When HfSi3O8 (space group Cmmm) is calculated with GGA-PBEsol, the mean atomic volume is 9.0 Å3/atom.

When CoLi4F7 (space group F-43m, no. 216) is calculated with GGA-PBE, the mean atomic volume is 12.2 Å3/atom.

When Al12Hf3Sc (space group P4mm, no. 99) (-3% uniaxial strain along [001]) is calculated with GGA-PBE, the mean atomic volume is 17.0 Å3/atom.

Measurements on unstrained Ta2O5 (Pmmm) find a volume of 12.73 Å³/atom (diffraction). We ran CHGNet 0.3.0 (machine-learned potential) on Ta2O5 (tantalum(V) oxide) (space group Cmmm, no. 65) (+1% uniaxial strain along [010]) and found that its mean atomic volume is 14.2 Å3/atom.

When Al2GaScO6 (space group Cm, no. 8) is calculated with GGA-PBEsol, the mean atomic volume is 9.9 Å3/atom.

We ran GGA-PBE on PbSbO3 (space group Pm-3m, no. 221) and found that its mean atomic volume is 15.1 Å3/atom.

We ran MACE-MPA-0+D3(BJ) (machine-learned potential) on Hf3Si3N8 (space group C2) (at 5 GPa) and found that its mean atomic volume is 11.2 Å3/atom.

When Ga2SiO5 (space group Pnma, no. 62) is calculated with GGA-PBE, the mean atomic volume is 11.7 Å3/atom.

When In2NP (space group Pmc2_1, no. 26) (+2% uniaxial strain along [100]) is calculated with SevenNet-l3i5+D3(BJ) (machine-learned potential), the mean atomic volume is 20.1 Å3/atom.

When Hg2SSe (space group P3m1, no. 156) (+0.5% uniaxial strain along [0001]) is calculated with rev-vdW-DF2, the mean atomic volume is 28.7 Å3/atom.

When Sn4S5Se3 (space group Cm, no. 8) (at 2 GPa) is calculated with MACE-MPA-0+D3(BJ) (machine-learned potential), the mean atomic volume is 22.3 Å3/atom.

We ran GGA-PBEsol on Hf2ZrSr3O9 (space group P4/mmm, no. 123) (+1.5% biaxial strain in the (001) plane) and found that its mean atomic volume is 14.3 Å3/atom.

In the lab, SiO2 (P213) shows a volume of 15.29 Å³/atom (diffraction). We ran SCAN on SiO2 (silicon(IV) oxide) (space group P2_13, no. 198) and found that its mean atomic volume is 14.8 Å3/atom.

We ran PET-OMat-S (machine-learned potential) on HgMgSeTe (space group Pmm2, no. 25) and found that its mean atomic volume is 32.1 Å3/atom.

As measured, unstrained TiN (Fm-3m) has a volume of 9.49 Å³/atom (diffraction). When osbornite (titanium(III) nitride) (+2% biaxial strain in the (001) plane) is calculated with rSCAN, the mean atomic volume is 9.8 Å3/atom.

When MgZn4CdO6 (space group C2) is calculated with MACE-MPA-0 (machine-learned potential), the mean atomic volume is 13.0 Å3/atom.

We ran SevenNet-l3i5 (machine-learned potential) on CaB2PtO6 (space group R-3) and found that its mean atomic volume is 11.0 Å3/atom.

Experimentally, ReSTe (F-43m) has a volume of 21.11 Å³/atom (296 K, diffraction). We ran AM05 on ReSTe (space group F-43m, no. 216) and found that its mean atomic volume is 21.3 Å3/atom.

When MoVC (space group P3m1, no. 156) (+0.5% biaxial strain in the (11-20) plane) is calculated with SevenNet-l3i5 (machine-learned potential), the mean atomic volume is 12.0 Å3/atom.

When Co2SiGe (space group P4/mmm, no. 123) is calculated with PET-OMat-S (machine-learned potential), the mean atomic volume is 11.7 Å3/atom.

We ran SevenNet-0 (machine-learned potential) on Zr3HfO8 (space group P-4m2, no. 115) and found that its mean atomic volume is 11.6 Å3/atom.

Measurements on GaN (P63mc) find a volume of 11.52 Å³/atom (diffraction). When wurtzite gallium mononitride is calculated with r2SCAN+D4, the mean atomic volume is 11.3 Å3/atom.

We ran GGA-PBEsol on Ga6Hf2C (space group Fm-3m, no. 225) and found that its mean atomic volume is 15.9 Å3/atom.

We ran GGA-PBE on Sn3NbSe8 (space group Cmmm, no. 65) (at 1 GPa) (remark: doubtful: the cells may differ in a second way, such as a distortion that only some of them made, so their differences needn't come from the stated change) and found that its mean atomic volume is 26.5 Å3/atom.

When SnLiCsN2 (space group P-4m2, no. 115) is calculated with PET-OMat-S (machine-learned potential), the mean atomic volume is 19.8 Å3/atom.

We ran SevenNet-0 (machine-learned potential) on Mg5CdO6 (space group Cmmm) (at 5 GPa) and found that its mean atomic volume is 10.2 Å3/atom.

We ran DFT-LDA on AlB2Sb3 (space group Fmm2, no. 42) and found that its mean atomic volume is 23.9 Å3/atom.

When BaCaTi2O6 (space group P4/mmm) is calculated with PET-MAD-S 1.6+D3(BJ) (machine-learned potential), the mean atomic volume is 11.9 Å3/atom.

When CdMgSSe (space group R3m, no. 160) is calculated with PET-OMat-S (machine-learned potential), the mean atomic volume is 26.5 Å3/atom.

We ran MACE-MPA-0 (machine-learned potential) on TiMg2SiO6 (space group R3, no. 146) (+2% uniaxial strain along [0001]) and found that its mean atomic volume is 9.9 Å3/atom.

Experimentally, SnO (P4/nmm) has a volume of 17.48 Å³/atom (diffraction). When SnO (tin(II) oxide) (space group Pmn2_1, no. 31) is calculated with rev-vdW-DF2, the mean atomic volume is 19.0 Å3/atom.

We ran DFT-LDA on Cd5S3Se2 (space group R3m, no. 160) and found that its mean atomic volume is 25.6 Å3/atom.